First-principles data

Cr4SiS8 (space group F-43m) | r2SCAN | volume 18.4 Å³ per atom
Ga2 H2 La1 (space group P-3m1), (10-11) surface | r2SCAN | work function 4.00 eV
Ti2AlC MAX phase (space group P63/mmc) | r2SCAN | product of λ and the phonons' mean square energy in r2SCAN, with any correction for spin-orbit coupling 291 meV² | logarithmic mean energy of the phonons that couple 35.2 meV
Er1 Ni2 Si2 (space group I4/mmm) | r2SCAN | density 7.81 g/cm³ | energy above competing phases -57 meV/atom | states at Fermi level 0.61 per eV per atom
Pd8 Se1 (space group I4/mmm) | r2SCAN+rVV10 | ratio of the second-greatest to the greatest of the three principal plasma energies 0.88 | share of sunlight that a flat surface absorbs 26 % | transmittance of daylight through a film 10 nm thick 22 % | plasmonic quality −ε1/ε2 at 633 nm 0.90 | reflectance at 633 nm 73 % | contrast of the reflectance between polarisations at 633 nm 2 points
Ni2SiO4 (space group Fd-3m), (100) surface | r2SCAN+U | ionization energy 6.82 eV
Cu1 K2 Se4 Ta1 (space group Fddd) | r2SCAN+rVV10 | volume 28.5 Å³ per atom; vs measured: volume = 28.92 Å³/atom (293 K, diffraction)
Cu1 K1 O1 (space group I4/mmm) | HSE06 | birefringence at 193 nm on HSE06's bands 0.149 | refractive index at 193 nm on HSE06's bands 1.39
Mg1 O6 Sr2 W1 (space group C2/m) | r2SCAN | computed least direct gap 3.46 eV; vs measured: Mg1 O6 Sr2 W1 (I4/m): optical gap = 3.6 eV (at room temperature, from the onset of optical absorption)
ScTiAs (space group P4/nmm), wavelength: 633, thickness: 10 | PBEsol | yellowness b* -3 | chroma C* 5 | share of sunlight that a flat surface absorbs 50 % | transmittance of daylight through a film 10 nm thick 29 % | width of the hyperbolic range of photon energy 0.00 eV | contrast of the reflectance between polarisations at 633 nm 4 points
B2 Co2 La1 (space group I4/mmm) | r2SCAN | shear modulus 88 GPa | Young's modulus 219 GPa
Ag1 In1 S4 Sn1 (space group Imma) | r2SCAN's bands fitted to HSE06's (with spin-orbit coupling) | band gap of the bands used, in HSE06 with spin-orbit coupling 1.45 eV
Ba2 O8 Ti3 (space group P4bm), (101) surface | r2SCAN | surface energy 0.77 J/m²
Dy6 Ga1 Ni2 (space group Immm), (110) surface, nonmagnetic calculation | r2SCAN | work function 3.53 eV
Cl5 Cs1 Hg2 (space group P21/m) | r2SCAN+rVV10 | magnetic moment 0.00 μB per atom
Ag1 Sc1 Sn1 (space group Ima2) | r2SCAN | volume 21.3 Å³ per atom; vs measured: volume = 20.96 Å³/atom (293 K, diffraction)
Ge1 N3 P1 (space group P21) | HSE06 | computed least direct gap 5.52 eV
Cd1 O4 Zn3 (space group P-43m), (210) surface | r2SCAN+rVV10 | surface energy 1.60 J/m²
Sr2ScGaO5 (space group Ima2) | TASK | computed excess of the least direct gap over the band gap in TASK 0.00 eV
K3 O6 Sb2 Sm1 (space group P-3m1) | r2SCANh | density 4.39 g/cm³ | energy above competing phases -47 meV/atom
Mn5Si3-type Nb5Si3 | r2SCAN | width of the hyperbolic range of photon energy 0.00 eV | chroma C* 6 | lightness L* 79 | redness a* 0.00 | yellowness b* 6 | least plasma energy over polarisations 2.08 eV
YSb3Te6 (space group R3m) | r2SCAN+D4 | density 6.07 g/cm³ | energy above competing phases 20 meV/atom
Li3Pd4Cu2 (space group P-3m1) | phonons alone in r2SCAN, at 300 K | mean free path of electrons at 300 K in r2SCAN, with any correction for spin-orbit coupling 22.9 nm | phonon-limited resistivity at 300 K in r2SCAN, with any correction for spin-orbit coupling 7.03 μΩ cm
Ca2 In1 O6 Ta1 (space group P21/c) | r2SCAN | static dielectric constant 23.5; vs measured: static permittivity = 24 (ceramic, at microwave frequency)
Bi3 Sb1 Te6 (space group P21/m) | HSE06 | magnetic moment 0.00 μB per atom
Ba3 Sn2 (space group P4/mbm), (110) surface | r2SCAN+rVV10 | surface energy 0.58 J/m²
A15 V3Ge (space group Pm-3n) | r2SCAN | density 7.05 g/cm³ | energy above competing phases -71 meV/atom | cohesive energy 4.86 eV/atom | states at Fermi level 1.31 per eV per atom
HfSnO4 (space group P2/c), temperature: 300 | r2SCAN | lattice thermal conductivity in its best direction at 300 K by the Boltzmann equation in r2SCAN 18.12 W/(m K) | mean lattice thermal conductivity with one isotope of each element at 300 K by the Boltzmann equation in r2SCAN 16.01 W/(m K) | share of the heat-carrying phonons' scattering that is by four-phonon collisions at 300 K by the Boltzmann equation in r2SCAN 2.7 % | free path beyond which half of the heat is carried at 300 K by the Boltzmann equation in r2SCAN 74.3 nm | lattice thermal conductivity along a at 300 K by the Boltzmann equation in r2SCAN 16.76 W/(m K) | lattice thermal conductivity along b at 300 K by the Boltzmann equation in r2SCAN 12.79 W/(m K)
Cd1 Mg4 Te5 (space group P3m1) | HSEsol | static dielectric constant 7.8
Ca1 Cd2 Hg1 Se4 (space group I-42m) | AMSET without the carriers' screening of phonons (r2SCAN's bands fitted to HSE06's, with spin-orbit coupling) | mobility of electrons at 600 K by AMSET 59 cm²/(V s) | peak power factor with electrons at 600 K by AMSET 2.9 μW/(cm K²) | Seebeck coefficient with 10¹⁹ electrons per cm³ at 600 K by AMSET -183 μV/K | peak figure of merit with electrons at 600 K for an assumed lattice 0.15 | mobility of electrons at 600 K by AMSET along the second-best axis 57 cm²/(V s) | rate at which polar phonons scatter electrons in the pure crystal at 600 K 147.1 per ps
Ba1 Nb4 O6 (space group P4/mmm), (100) surface | r2SCAN | surface energy 1.42 J/m²
Ti2Zn3Al3 (space group P4mm) | r2SCAN | magnetic moment 0.00 μB per atom